PET-OMAD-S (machine-learned potential) predicts that AuPd₂Zn₃ [P4/mmm, #123] (+0.5% biaxial strain in the (001) plane) has a volume per atom of 14 Å^3/atom.
r2SCAN+D3(BJ) gives NiSe2 [P-3m1] (+2.4% biaxial strain in the (0001) plane) a density of electronic states g(E) within roughly 0.2 eV on either side of the Fermi level of 0.454 states/eV per atom, a mean carrier speed at the Fermi energy of 4.909 10⁵ m/s, an elastic strain energy of 12.19 meV/atom and a mean in-plane stress (negative in compression) of 4.378 GPa.
MACE-MPA-0 (machine-learned potential) predicts that Ge2Sn2SSe3 [Pmm2] has a volume per atom of 25 Å^3/atom.
GGA-PBEsol predicts that ordered CsTa₀.₅Nb₀.₅O₃ [Amm2, #38] has an ε_s of 14.
GGA-PBEsol predicts that Mo₇Ti [P4/mmm, #123] (-2% biaxial strain in the (001) plane) has a frequency of the lowest Γ-point optical mode (negative values denote imaginary frequencies) of 159.6 cm^-1.
SevenNet-l3i5 (machine-learned potential) gives Ag₄Br₅Li [I4/m, #87] an elastic constant C44 of 9.53 GPa, a polycrystalline Poisson's ratio ν (Hill average) of 0.404, a longitudinal sound speed in the polycrystalline material of 2.885 km/s, an aggregate shear-wave velocity V_S of 1.159 km/s and a Debye temperature from elastic constants of 134.6 K.
AM05 gives AuGa₂La [R3̄m, #166] a ΔH_f of -0.7 eV/atom.
OFR2 predicts that CuLaPt₂Si₂ [P3̄m1, #164] has a calculated band-gap energy of 0.0 eV.
HSE predicts that GeO2 [Ima2] (+1% uniaxial strain along [100]) has a calculated direct band gap of 5.809 eV. Experiment gives unstrained GeO2 (rutile, P42/mnm) a band gap of 4.68 eV (10 K, optical absorption).
GGA-PBEsol gives Ca₂NPtZn [P4/mmm, #123] a ΔH_f of -0.6 eV/atom.
rSCAN gives AlPS4 [I-4] (+1.5% biaxial strain in the (001) plane) a volume per atom of 23 Å^3/atom. Experiment gives unstrained AlPS4 (P222) a volume of 23.99 Å³/atom (diffraction).
vdW-DF-cx gives ω-Ti (+2.4% uniaxial strain along [1-100], other dimensions held) (remark: doubtful: the average over energy may be far from the value at the Fermi level itself, and can even change the other way) a density of electronic states g(E) within roughly 0.2 eV on either side of the Fermi level of 1.029 states/eV per atom.
MACE-MPA-0 (machine-learned potential) predicts that NiTa₂V [P4/mmm, #123] (remark: without LO-TO splitting) has an ω_max(Γ) of 200 cm^-1.
GGA-PBEsol gives Ag₂Cl₆NaSc [R3, #146] (remark: doubtful) an electron effective mass m* of 2.55 m_0.
HSE predicts that CaPb3Se4 [Cmmm] has a calculated band-gap energy of 1.0 eV.
GGA-PBEsol gives BaSiP2O8 [C2/m] (-3% uniaxial strain along [010]) an elastic strain energy of 8.870 meV/atom and a tension-positive uniaxial stress of -7.602 GPa.
rVV10 predicts that MoSe₂Te₂Ti [P2/m, #10] has a ΔH_f of -0.5 eV/atom.
r²SCAN predicts that In₃LaPt [I4mm, #107] has a volume per atom of 25 Å^3/atom.
GGA-PBEsol predicts that Al₃AsGaN₃ [Pm, #6] (+1.6% uniaxial strain along [100], other dimensions held) has a density of electronic states g(E) within roughly 0.2 eV on either side of the Fermi level of 0.078 states/eV per atom, an elastic strain energy of 2.762 meV/atom and a tension-positive uniaxial stress of 4.182 GPa.
PET-OMAD-S (machine-learned potential) predicts that Al₂SiSnSr [I4mm, #107] (remark: doubtful: it relaxed to a cell whose proportions differ from the given one's by over 8%) has a shear modulus (VRH average) of 7.61 GPa, a Young's modulus (Voigt–Reuss–Hill average) of 21.55 GPa, an elastic constant C11 of 66.14 GPa, an elastic constant C12 of 48.04 GPa, an elastic constant C13 of 36.79 GPa and an elastic constant C33 of 40.36 GPa.
LDA gives Hf3BN2 [Immm] a density of electronic states g(E) within roughly 0.2 eV on either side of the Fermi level of 0.237 states/eV per atom.
AM05 gives ZrPd [P4/nmm] a density of electronic states g(E) within roughly 0.2 eV on either side of the Fermi level of 0.877 states/eV per atom.
GGA-PBEsol gives As₂Ga₇P₅ [R3m, #160] a bulk modulus K of 80 GPa.
rev-vdW-DF2 gives Ca₃GaN [Pm3̄m, #221] a ΔH_f of -0.7 eV/atom.